Calculated properties

Crystal  Symmetry  System  lab value  Method  Remark  Result
ZrIr₂Pt  P4/mmm  -  -  PET-OMat-S (machine-learned potential)  -  elastic modulus C44 184.3 GPa; Poisson's ratio νH in the Hill approximation 0.245; polycrystalline longitudinal sound velocity 5.066 km s⁻¹; transverse sound velocity vt of the polycrystalline aggregate 2.945 km s⁻¹; Debye temperature (elastic) 386.6 K
GaBNSb  Pmc2₁  -  -  PET-OMat-S (machine-learned potential)  -  lowest zone-center optical phonon frequency (negative if imaginary) -109.3 cm^-1
SrPt₄O₈  R3̄m  cell parameters taken from SrNi₄O₈  -  rMS-RPBEl  -  calculated energy gap 0.00 eV
TaNbRu₄Co₂  I4/mmm  -  -  SevenNet-0 (machine-learned potential)  -  mean atomic volume 14.0 Å^3/atom
Ba₂AuP  R3̄m  -  -  PBEsol  -  E_f -0.81 eV per atom
PdSb2  Fm-3m  -  -  PBEsol  -  lowest zone-center optical phonon frequency (negative if imaginary) 121.4 cm^-1
Ta₂Se  P4/nmm  uniaxially strained by -1.6% along [110]  -  r2SCAN+D3(BJ)  -  lowest zone-center optical phonon frequency (negative if imaginary) 41.46 cm^-1
ZrPt2S2Se4  C2/m  on the lattice of ZrSn2S2Se4  -  LDA  -  calculated energy gap 0.43 eV
SrZrSO₆  P312  -  -  HSE12s  -  calculated energy gap 4.34 eV
CuAlSSe  Cc  -  -  mTASK  -  electron effective mass m* 0.39 m_e
HfSn₃O₈  P4̄m2  uniaxially strained by -1.5% along [001]  -  r2SCAN  -  static relative permittivity 9.6
Na₂YBiTeSe₃  Pm  -  -  r2SCAN  -  largest normal-mode wavenumber at the simulation cell's Brillouin-zone center 192.3 cm^-1; excess enthalpy over a mechanical mixture of P2/m Na₂YBiSe₄ and P2/m Na₂YBiTe₄ 6.855 meV/atom
GaSeS  Pmna  -  -  PBEsol  doubtful: it relaxed to a cell whose proportions differ from the given one's by over 8%  electron effective mass m* 0.45 m_e
Na3H2F  Immm  -  -  PBE0-1/3+SOC  without LO-TO splitting  top zone-centre optical mode 863 cm^-1
LuTeCl  P4/nmm  cell parameters taken from CeTeCl  -  PBEsol  -  mean NN distance 3.026 Å; avg. NN distance at the Lu site (9 neighbors) 3.122 Å
Ba2SrAg  P4mm  -  -  vdW-DF3-opt2  -  near-Fermi-level density of states (DOS, window half-width ≈ 0.2 eV) 1.013 states/eV per atom; ⟨vF⟩ 3.040 10⁵ m/s
K₂ZnGeCl₆  R3  under biaxial strain of +1.5% in the (101̄0) plane  -  PET-OMAD-S (machine-learned potential)  -  lowest zone-center optical phonon frequency (negative if imaginary) 41.24 cm^-1
AlCu  P6/mmm  uniaxially strained by -2.4% along [11̄00]  unstrained AlCu (C2/m): volume = 14.03 Å³/atom (diffraction)  PBEsol  -  mean atomic volume 14.7 Å^3/atom
MoVTe₄  P6̄m2  -  -  r2SCAN+rVV10  -  E_f -0.36 eV per atom
SnGe3Si6  I-4m2  -  -  HISS  -  mean atomic volume 21.8 Å^3/atom
Ti₂W₂CN₃  Pmm2  -  -  HSE03  -  calculated energy gap 0.00 eV
Ba₆Se₃TeS₂  C2/m  -  -  r2SCAN  -  mean atomic volume 36.7 Å^3/atom
CuS  Pmmn  -  -  HSE06+D3(BJ)  -  lowest zone-center optical phonon frequency (negative if imaginary) 140.8 cm^-1
Y₂N  I4₁/amd  -  -  OFR2  -  mean atomic volume 20.3 Å^3/atom